Computed values

## rock-salt CaO in Fm-3m, at 16 GPa
PET-OMAD-S (machine-learned potential) results
remark: without LO-TO splitting
top zone-centre optical mode: 351 cm-1
experiment: CaO (Fm-3m) at ambient pressure: highest zone-centre phonon 295 cm⁻¹ (infrared dielectric response)